First-principles data

tetragonal Pt3Ag5 (P4/mmm); r2SCAN (remark: doubtful); electronic density of states near the Fermi level (within about 0.2 eV) 0.678 states/eV per atom
monoclinic Ba3IrO6 (C2/m), -1.2% biaxial strain in the (010) plane; r2SCAN; atomic volume 16.7 Å³ per atom
VTi3S4Te4 (P3m1); PBEsol; electronic density of states near the Fermi level (within about 0.4 eV) 0.585 states/eV per atom; spin polarisation of the electronic states near the Fermi level 4.27 %; highest spin moment of any atom 0.755 μB
Nb2V2C3N (R-3m); r2SCAN; electronic density of states near the Fermi level (within about 0.2 eV) 0.383 states/eV per atom; Hill-averaged shear modulus GH 187.2 GPa; Young's modulus (Voigt–Reuss–Hill average) 467.2 GPa; elastic stiffness coefficient c11 560.1 GPa; elastic stiffness coefficient c12 169.7 GPa; elastic stiffness coefficient c13 193.2 GPa
Pd2CuAuZn (Cmcm); vdW-DF-C09; electronic density of states near the Fermi level (within about 0.2 eV) 0.290 states/eV per atom
orthorhombic Cu2CdGeSe2Te2 (Fmm2); r2SCAN; atomic volume 25.8 Å³ per atom
CCl3F3Si (C2/m); BEEF-vdW; atomic volume 22.1 Å³ per atom [measured: volume = 21.24 Å³/atom (diffraction)]
trigonal Ba3Y2MoO9 (P-3m1); HSE06; calculated Eg 3.29 eV